Y2C (P-3m1) / SOGGA / volume 22.3 Å³/atom; vs experiment: Y2C (R-3m): volume 22.71 Å³/atom (diffraction)
Sc2CF2 (P-3m1) / DFT (LDA) / formation energy -2.65 eV/atom
La2PtPdP2 (P-6m2), -2% biaxial strain in the (0001) plane / PET-OMat-S (machine-learned potential) / lowest optical phonon at the zone centre (negative if imaginary) 31.38 cm⁻¹
RhPt2Zn4 (I4/mmm) / LAK (remark: doubtful: it includes the strain energy of another functional's geometry) / formation energy -0.52 eV/atom
YTiNO2 (I2_12_12_1) / rVV10 / computed band gap 1.37 eV
KLiPtF6 (P312) / r2SCAN+SOC / volume 15.4 Å³/atom
Ru5Ge (P2/m), -1% [010] uniaxial strain / DFT (r2SCAN) / lowest optical phonon at the zone centre (negative if imaginary) 55.57 cm⁻¹
ZrHfMo (I4mm) / DFT-PBEsol / resistivity times mean free path, ρλ (in the basal plane) 5.814 10⁻¹⁶ Ω m² / resistivity times mean free path, ρλ (along c) 11.28 10⁻¹⁶ Ω m²
V8Rh (I4/mmm), +1.2% [001] uniaxial strain / PET-OMat-S (machine-learned potential) (remark: without LO-TO splitting) / highest zone-center phonon frequency 312 cm-1
Rb2K2SrCa3Sb4 (Fmm2) / DFT-PBEsol / mean electronic relative permittivity 6.247 / long-wavelength refractive index (mean over directions) 2.499
Lu2BiPO8 (C2) / DFT-PBEsol / static dielectric constant 16.9
InGa3NAs3 (Pm), +2% biaxial strain in the (010) plane / DFT (r2SCAN) / lowest optical phonon at the zone centre (negative if imaginary) 61.07 cm⁻¹